[DFT (LDA)] GeSi7 in P3m1: theoretical widest gap in the density of states around E_F = 0.362 eV, theoretical electronic gap between occupied and empty levels = 0.362 eV
[PBE0] In6PAs5 in P3m1: theoretical widest gap in the density of states around E_F = 1.214 eV, theoretical electronic gap between occupied and empty levels = 1.214 eV
[DFT-PBEsol] Ba2ZrTiO6 in Fm-3m, N substituting for O, 8.33% N: theoretical widest gap in the density of states around E_F = 1.106 eV, theoretical electronic gap between occupied and empty levels = 0.000 eV; vs experimental value: undoped Ba2ZrTiO6 (alloy, Pm-3m): band gap = 3.3 eV (diffuse reflectance)
[DFT-PBE] GaAl3N4 in R-3m, neutral nitrogen vacancy (next to 6 Al), 32 atoms/cell: theoretical widest gap in the density of states around E_F = 1.723 eV, theoretical electronic gap between occupied and empty levels = 0.000 eV; vs experimental value: Al0.75Ga0.25N (alloy, wurtzite, P63mc): band gap = 5.25 eV (film, 300 K, deep-UV photoluminescence)
[PBEsol0] GaAl2As3 in P3m1: theoretical widest gap in the density of states around E_F = 2.650 eV, theoretical electronic gap between occupied and empty levels = 2.650 eV
[GFN1-xTB (tight binding)] PtSSe, phosphorus substituting for sulfur in a sheet, substitution level 1/12: theoretical widest gap in the density of states around E_F = 0.710 eV, theoretical electronic gap between occupied and empty levels = 0.000 eV
[DFT-HSE06] WMoS3Te in P3m1: theoretical widest gap in the density of states around E_F = 0.698 eV, theoretical electronic gap between occupied and empty levels = 0.698 eV
[HSEsol] BaCaW2O8 in I-4, indium substituting for calcium, substitution level 1/4: theoretical widest gap in the density of states around E_F = 2.382 eV, theoretical electronic gap between occupied and empty levels = 1.026 eV, net spin magnetization integrated over the cell = 1 Bohr magnetons, largest single-site spin moment (m_max) = 0.321 Bohr magnetons
[DFT-PBEsol] Si2GeO6 in C2: theoretical widest gap in the density of states around E_F = 4.678 eV, theoretical electronic gap between occupied and empty levels = 4.678 eV
[PBE0] Si3Ge3N8 in Pm: theoretical widest gap in the density of states around E_F = 5.573 eV, theoretical electronic gap between occupied and empty levels = 5.573 eV
[DFT-PBE] Zn3SSeTe in P3m1, neutral zinc vacancy (next to 1 S and 3 Se), 36 atoms/cell: theoretical widest gap in the density of states around E_F = 0.829 eV, theoretical electronic gap between occupied and empty levels = 0.000 eV
[mBJ] 2H-WSe2 in P63/mmc, ε_biaxial = +4.5%, strain plane (0001): theoretical widest gap in the density of states around E_F = 0.694 eV, theoretical electronic gap between occupied and empty levels = 0.694 eV; vs experimental value: unstrained WSe2 (P63/mmc): band gap = 1.16 eV (single crystal, indirect, photocurrent spectroscopy)
[MS2] cubic SrTiO3 in Pm-3m, Rb substituting for Sr, 1 in 8: theoretical widest gap in the density of states around E_F = 2.273 eV, theoretical electronic gap between occupied and empty levels = 0.000 eV; vs experimental value: undoped SrTiO3 (perovskite, Pm-3m): band gap = 3.3 eV
[DFT-HSE06] MgZnO2 in Pmn21, neutral zinc vacancy, +0.8% biaxial strain in the (001) plane (hexagonal {0001}), 32-atom supercell: theoretical widest gap in the density of states around E_F = 2.640 eV, theoretical electronic gap between occupied and empty levels = 0.052 eV, net spin magnetization integrated over the cell = 2 Bohr magnetons, largest single-site spin moment (m_max) = 0.434 Bohr magnetons; vs experimental value: Mg0.5Zn0.5O (alloy): band gap = 4.5 eV (film)
[DFT-PBE] SnGe2N4 in Cc, Fe substituting for Ge (site 2 of 2), 12.5% Fe: theoretical widest gap in the density of states around E_F = 0.441 eV, theoretical electronic gap between occupied and empty levels = 0.037 eV
[HSE06@PBE] α-quartz SiO2 in P3121, nitrogen substituting for oxygen, dopant: N, 5.56%: theoretical widest gap in the density of states around E_F = 3.664 eV, theoretical electronic gap between occupied and empty levels = 2.882 eV, net spin magnetization integrated over the cell = 1 Bohr magnetons, largest single-site spin moment (m_max) = 0.284 Bohr magnetons; vs experimental value: undoped SiO2 (quartz, P3121): band gap = 9.0 eV (approximate)